1. Sb4STe5 (space group Pm): PBE0 calculated smallest direct gap 1.048 eV
2. ordered NiP0.5As0.5 (space group #38), +4.5% [010] uniaxial strain: PBEsol longest distance from P to its first shell of neighbours 2.400 Å, mean transverse strain -1.509 %
3. HfZrO4 (space group Cmmm), +3% biaxial strain in the (001) plane: PBEsol volume 13.1 Å³/atom
4. Cr2AuPb2 (space group I41/amd): PBE lattice constant a 5.008 Å, lattice constant c 18.54 Å
5. ZrGeO4 (space group #18): PBE formation energy -2.43 eV/atom
6. TaW6 (space group #69), +2% biaxial strain parallel to (010): PBE lattice constant a 3.259 Å, lattice constant b 4.453 Å, lattice constant c 32.27 Å, density 18.21 g/cm³, mean distance to the nearest neighbour 2.759 Å, shortest distance from Ta to its first shell of neighbours 2.759 Å
7. Fe2Mn2PdNi (space group Cm), on the lattice of Fe2Pt2PdNi: LDA (remark: doubtful) mean distance to the nearest neighbour 2.523 Å
8. ordered W0.75Mo0.25O3 (space group #8), +2.4% strain along [100], no Poisson relaxation: PBEsol (remark: doubtful) hole mass (harmonic mean over directions) 1.811 m_e
9. Zr4ZnGeC2 (space group #187): PBE formation energy -0.72 eV/atom
10. ordered MgS0.5Te0.5 (space group #156), -1% biaxial strain parallel to (0001): PBEsol static dielectric constant 7.9
11. zincblende MgSe (space group #216): MACE-MPA-0+D3(BJ) (machine-learned potential) bulk modulus 53 GPa [measured: MgSe (Fm-3m): bulk modulus 62.8 GPa (powder, energy-dispersive X-ray diffraction under pressure)]
12. BiGaO3 (space group C2/m): MACE-MPA-0 (machine-learned potential) bulk modulus 100 GPa